Simulation summary

1T'-TaTe2 [C2/m], -1.5% biaxial strain in the (100) plane
functional: r²SCAN+D3(BJ)
V/N: 26.1 Å^3/atom
experimental value: unstrained TaTe2 (C2/m): volume = 26.32 Å³/atom (diffraction)

C2IrU2 [I4/mmm]
functional: MACE-MPA-0 (machine-learned potential)
V/N: 15.1 Å^3/atom
experimental value: volume = 15.12 Å³/atom (diffraction)